formula; symmetry; case; experimental value; method; volume [Å³ per atom]
triclinic Bi₂₄PdSb₇S₄₈; P1, triclinic; -; -; r²SCAN+rVV10; 26.0
γ-calcium sulfate; P6₂22, hexagonal; -; volume = 14.72 Å³/atom (diffraction); r2SCAN; 14.7
orthorhombic Gd₂AuGe; Amm2, orthorhombic; -; -; r2SCAN; 24.4
orthorhombic TbRuCu; Imma, orthorhombic; -; -; r²SCAN+rVV10; 16.7
triclinic Sr₃Ru₂O₉; P1̄, triclinic; -; -; r2SCAN; 14.3
monoclinic Ag₂₄ReP₂₃S₂₄; Cm, monoclinic; -; -; r2SCAN; 20.9
rhombohedral Li₂Ga₇; R3m, rhombohedral; -; -; r2SCAN; 18.9
orthorhombic lithium platinate; Fddd, orthorhombic; non-spin-polarized; -; r2SCAN; 9.3
Ta9Nb18B36S; Imm2; no spin; -; r2SCAN; 10.6
Nd3CuSnSe7; P63; -; -; HSE06; 25.6
trigonal iron(II) iodide; P3̄m1, trigonal; -; -; r²SCAN+rVV10; 31.8
tetragonal YTaGeH; P4/nmm, tetragonal; -; -; r²SCAN+rVV10; 15.9
cobalt aluminate spinel; -; -; -; r2SCAN; 9.5
trigonal PdSb₂O₆; P3̄1m, trigonal; -; -; r2SCAN; 12.3
Hf6OsMo11O48; Cm; -; -; r²SCAN+rVV10; 15.0
β-bismuth arsenate; -; -; volume = 12.58 Å³/atom (diffraction); r²SCAN+rVV10; 12.5
cubic LiPd₆Pt; Fm3̄m, cubic; -; -; r2SCAN; 14.6
orthorhombic Sr₂ZnP₂; Cmc2₁, orthorhombic; non-spin-polarized; -; HSEsol; 24.6
monoclinic strontium aluminate; P2₁/c, monoclinic; -; SrAl2O4 (P21): volume = 13.71 Å³/atom (diffraction); r2SCAN; 13.6
cubic Pt₂Cd; Fd3̄m, cubic; -; -; r²SCAN+rVV10; 17.4
orthorhombic Nd₂Co₂Ga; Immm, orthorhombic; -; -; r2SCAN; 20.3
orthorhombic Ti₂AlGe₃; Amm2, orthorhombic; -; -; r2SCAN; 15.9
tetragonal CaNi₄₇Cu₁₆; I4/mmm, tetragonal; -; -; r2SCAN; 10.9
tetragonal Sr₄As₂S; I4̄2d, tetragonal; -; -; HSE06; 29.3